Within PBE, Mg7Ti (P-6m2) (+1.5% biaxial strain in the (0001) plane) is found to have a lattice constant a of 6.451 Å, a lattice constant c of 4.984 Å, a density of 2.015 g/cm³, a mean distance to the nearest neighbour of 3.097 Å, a shortest distance from Ti to its first shell of neighbours of 3.072 Å and a longest distance from Ti to its first shell of neighbours of 3.226 Å.
Within PBEsol, SrPbAsI (Pmm2) (at 1.5 GPa) is found to have a lattice constant a of 4.211 Å, a lattice constant b of 4.957 Å, a lattice constant c of 7.985 Å, a density of 4.947 g/cm³, a mean distance to the nearest neighbour of 2.888 Å and a shortest distance from I to its first shell of neighbours of 3.137 Å.
Within PBE, MgHg3Ge2Se8 (C2) (-0.8% biaxial strain in the (001) plane) is found to have a lattice constant a of 8.163 Å, a lattice constant b of 11.45 Å, a lattice constant c of 8.261 Å, a density of 6.035 g/cm³, a mean distance to the nearest neighbour of 2.488 Å and a shortest distance from Mg to its first shell of neighbours of 2.613 Å.
Within rVV10, WSnTe4 (P3m1) is found to have a lattice constant a of 3.891 Å, a lattice constant c of 13.90 Å, a density of 7.409 g/cm³ and a mean distance to the nearest neighbour of 2.914 Å.
Within r2SCAN, CLYC (Cs2LiYCl6) (No. 139) is found to have a lattice constant a of 7.420 Å, a lattice constant c of 10.49 Å, a density of 3.302 g/cm³ and a mean distance to the nearest neighbour of 2.834 Å. As measured, Cs2LiYCl6 (Fm-3m) has a density of 3.31 g/cm³.
Within PBEsol, CHfSiO6 (No. 1) (+1% biaxial strain in the (100) plane) is found to have a lattice constant a of 4.304 Å, a lattice constant b of 5.085 Å, a lattice constant c of 5.313 Å, a density of 4.859 g/cm³, a mean distance to the nearest neighbour of 1.523 Å and a shortest distance from C to its first shell of neighbours of 1.328 Å.
ordered W0.5Mo0.5Se2 (No. 59) (-1% uniaxial strain along [010]) was studied in PBE+D3(BJ), where its lattice constant a equals 3.281 Å, its lattice constant b equals 12.63 Å, its lattice constant c equals 5.684 Å, its density equals 8.400 g/cm³, its mean distance to the nearest neighbour equals 2.528 Å and its shortest distance from Mo to its first shell of neighbours equals 2.527 Å.
Within r2SCAN, K4AgAuBi2 (No. 12) (-0.5% biaxial strain in the (100) plane) is found to have a lattice constant a of 8.252 Å, a lattice constant b of 10.61 Å, a lattice constant c of 6.437 Å, a density of 5.182 g/cm³, a mean distance to the nearest neighbour of 3.184 Å and a shortest distance from Au to its first shell of neighbours of 2.763 Å.
Zn2As2O7 (C2/m) (+0.5% biaxial strain in the (100) plane) was studied in PBE, where its lattice constant a equals 6.743 Å, its lattice constant b equals 8.655 Å, its lattice constant c equals 4.900 Å, its density equals 4.718 g/cm³, its mean distance to the nearest neighbour equals 1.777 Å and its shortest distance from O to its first shell of neighbours equals 1.711 Å.
W2AuAl5 (P4/mmm) (+0.5% biaxial strain in the (001) plane) was studied in PBE, where its lattice constant a equals 3.914 Å, its lattice constant c equals 8.268 Å, its density equals 9.170 g/cm³, its mean distance to the nearest neighbour equals 2.768 Å, its shortest distance from Au to its first shell of neighbours equals 2.768 Å and its longest distance from Au to its first shell of neighbours equals 2.818 Å.
NaH4BO4 (P21/c) (at 1 GPa) was studied in PBE+D3(BJ), where its lattice constant a equals 6.084 Å, its lattice constant b equals 10.12 Å, its lattice constant c equals 5.863 Å, its density equals 2.036 g/cm³, its mean distance to the nearest neighbour equals 1.168 Å and its shortest distance from Na to its first shell of neighbours equals 2.274 Å. Experiment gives NaH4BO4 (P21/c) a = 6.143 Å (X-ray diffraction, on the paper's own axes). Experiment gives NaH4BO4 (triclinic, P-1) at ambient pressure a density of 1.91 g/cm³ (specific gravity).
Within LDA, MnNi2Ge2 (Cmcm) (-1% biaxial strain in the (100) plane) (remark: doubtful) is found to have a lattice constant a of 3.998 Å, a lattice constant b of 6.604 Å, a lattice constant c of 9.520 Å, a density of 8.392 g/cm³, a mean distance to the nearest neighbour of 2.302 Å and a shortest distance from Mn to its first shell of neighbours of 2.524 Å.
Within PBE+D3(BJ), InGa3TeSe3 (No. 156) is found to have a lattice constant a of 3.918 Å, a lattice constant c of 16.22 Å, a density of 5.300 g/cm³, a mean distance to the nearest neighbour of 2.542 Å, a shortest distance from Te to its first shell of neighbours of 2.634 Å and a longest distance from Te to its first shell of neighbours of 2.634 Å.
PtVSi (No. 194) (-0.75% biaxial strain in the (0001) plane) was studied in PBEsol, where its lattice constant a equals 4.171 Å, its lattice constant c equals 5.332 Å, its density equals 11.33 g/cm³, its mean distance to the nearest neighbour equals 2.494 Å, its shortest distance from Si to its first shell of neighbours equals 2.408 Å and its longest distance from Si to its first shell of neighbours equals 2.753 Å.
Within r2SCAN+D3(BJ), W3ReS4Se4 (No. 156) (-1% biaxial strain in the (0001) plane) is found to have a lattice constant a of 3.202 Å, a lattice constant c of 25.51 Å, a density of 8.662 g/cm³, a mean distance to the nearest neighbour of 2.439 Å, a shortest distance from W to its first shell of neighbours of 2.405 Å and a longest distance from W to its first shell of neighbours of 2.520 Å.
SrScCu10 (No. 191) was studied in PBE, where its lattice constant a equals 5.076 Å, its lattice constant c equals 8.184 Å, its density equals 6.985 g/cm³, its mean distance to the nearest neighbour equals 2.569 Å, its shortest distance from Cu to its first shell of neighbours equals 2.484 Å and its longest distance from Cu to its first shell of neighbours equals 2.550 Å.